Computed values

Formula  Symmetry  Case  Method  Remark  Result  experimental value
BiSbSe3  Cm  -  PET-OMat-S+D3(BJ) (machine-learned potential)  -  formation energy -0.28 eV per atom  -
orthorhombic perovskite TiFeO₃  -  +2% biaxial strain in the (100) plane  DFT-PBEsol  not the ground state  longest distance from O to its first shell of neighbours 2.054 Å; strain normal to the (100) plane -1.882 %  -
Zn₂In₂O₅  -  2D slab, on the lattice of Cd2In2O5  DFT-PBE  -  calculated smallest direct gap 1.446 eV  -
GaS  -  sheet, +1.2% biaxial strain in its plane  PET-OMat-S (machine-learned potential)  -  lowest optical phonon at the zone centre (negative if imaginary) 68.29 cm⁻¹  -
InAl₅N₆  P3m1  at 20 GPa  DFT-PBEsol  without LO-TO splitting  highest zone-center phonon frequency 922 cm⁻¹  -
B20 nickel monosilicide  -  +2.4% biaxial strain in the (001) plane  DFT (LDA)  -  density of states within about 0.2 eV of the Fermi level 0.314 states/eV per atom  -
Ba3SrO2I4  Cm  -3.6% uniaxial strain along [010]  HSE06@PBE  -  calculated smallest direct gap 4.462 eV  -
TiWAl₆  P4/mmm  -  PET-MAD-S 1.6 (machine-learned potential)  -  lowest optical phonon at the zone centre (negative if imaginary) 131.8 cm⁻¹  -
4H-silicon  P6₃/mmc  +1% biaxial strain in the (11-20) plane  PBE0  -  calculated band gap 1.73 eV  unstrained Si (phase not stated): band gap = 1.12 eV (298 K, indirect, bulk)
AuSbPI  Pmc2₁  at 2 GPa  PBE+D3(BJ)  -  longest distance from Au to its first shell of neighbours 2.845 Å; change in volume -2.947 %  -
GeSSe  -  sheet  PW91  -  lowest optical phonon at the zone centre (negative if imaginary) 120.7 cm⁻¹  -
Hf₆GaPb  Pm3̄  -  MACE-MPA-0 (machine-learned potential)  -  longitudinal speed of sound in a polycrystal 3.346 km/s; transverse speed of sound in a polycrystal 1.875 km/s; elastic Debye temperature 224.1 K  -
ordered AlP₀.₅As₀.₅  R3m  -1.2% biaxial strain in the (0001) plane  DFT-r2SCAN  -  energy relative to the unstrained cell 3.754 meV/atom; mean in-plane stress, positive in tension -2.323 GPa  -
ordered Ba₀.₅Sr₀.₅ZrO₃  Fm3̄m  -  WC  -  calculated band gap 3.13 eV  -
In3Ga3S2Se4  Cm  -2.25% biaxial strain in the (001) plane, other dimensions held  PBE+D3(BJ)  -  energy relative to the unstrained cell 6.584 meV/atom; mean in-plane stress, positive in tension -1.862 GPa  -
Fe2Co2N  P4/mmm  at 7.5 GPa  DFT-PBE  -  lattice constant a 3.734 Å; lattice constant c 3.656 Å; density 7.936 g/cm³; mean distance to the nearest neighbour 2.000 Å; shortest distance from N to its first shell of neighbours 1.828 Å; longest distance from N to its first shell of neighbours 1.867 Å  -
cesium silver indium chloride double perovskite  -  +4.5% biaxial strain in the (001) plane, other dimensions held  DFT-PBE  -  calculated band gap 1.28 eV  -
VNiSi  F-43m  -  DFT-PBE  -  lattice constant a 5.490 Å; density 5.530 g/cm³; mean distance to the nearest neighbour 2.377 Å  -
ZrNiGe₂Si₂  C2  -  DFT-PBEsol  -  density of states within about 0.2 eV of the Fermi level 0.555 states/eV per atom  -
3R-MoSSe  R3m  -1% biaxial strain in the (0001) plane  PBE+D3(BJ)  -  lowest optical phonon at the zone centre (negative if imaginary) 207.5 cm⁻¹; mean electronic relative permittivity 13.87; long-wavelength refractive index (mean over directions) 3.724  -
Li₂ZnSnS₄  I4̄  -  SevenNet-0 (machine-learned potential)  -  elastic constant C44 24.51 GPa; Poisson's ratio (Hill average) 0.297; longitudinal speed of sound in a polycrystal 4.347 km/s; transverse speed of sound in a polycrystal 2.334 km/s; elastic Debye temperature 277.5 K  -
CsV₃SbO₉  Pmn2₁  -  PBE+U  -  net magnetic moment 0.21 μB per atom  -
cubic silicon nitride  -  -  revPBE  -  volume 8.6 Å³ per atom  Si3N4 (P63/m): volume = 10.39 Å³/atom (150 K, diffraction)
Li2O  Fm-3m  +1.2% biaxial strain in the (001) plane  r²SCAN+D3(BJ)  doubtful; without LO-TO splitting  highest zone-center phonon frequency 563 cm⁻¹  unstrained Li2O (antifluorite, Fm-3m): highest zone-centre phonon = 520 cm⁻¹ (powder, Raman spectroscopy)
SnAsSe  -  2D slab  r²SCAN+rVV10  -  ionization potential 6.08 eV  -
Sn4SSe2Te  Pm  on the lattice of Ge4SSe2Te  DFT (LDA)  doubtful  density of states within about 0.2 eV of the Fermi level 0.066 states/eV per atom  -
Zn2PbGeO6  R3  -  DFT-PBEsol  doubtful  hole mass (harmonic mean over directions) 2.110 m_e  -
ZnIn₂HfO₆  R3̄  -  SevenNet-l3i5 (machine-learned potential)  -  bulk modulus 131 GPa  -
ordered In₀.₅Ga₀.₅S  P6̄m2  -  PBE+D3(BJ)  -  elastic constant C13 11.94 GPa; elastic constant C33 38.33 GPa; elastic constant C44 11.16 GPa  -
Cd3Hg2S3Se2  R3m  -  DFT-PBE  -  shear modulus (Hill average) 15.52 GPa; Young's modulus (Hill average) 42.05 GPa; elastic constant C11 74.04 GPa; elastic constant C12 37.74 GPa; elastic constant C13 32.95 GPa; elastic constant C33 79.79 GPa  -
Ta2CoCu  P4/mmm  -  EAM (force field)  doubtful: it relaxed to a cell whose proportions differ from the given one's by over 8%  elastic constant C44 117.9 GPa; Poisson's ratio (Hill average) 0.357; longitudinal speed of sound in a polycrystal 3.648 km/s; transverse speed of sound in a polycrystal 1.718 km/s; elastic Debye temperature 238.3 K  -
ordered HgSe₀.₂₅S₀.₂₅Te₀.₅  P4/mmm  -  r²SCAN+rVV10  -  volume 24.9 Å³ per atom  -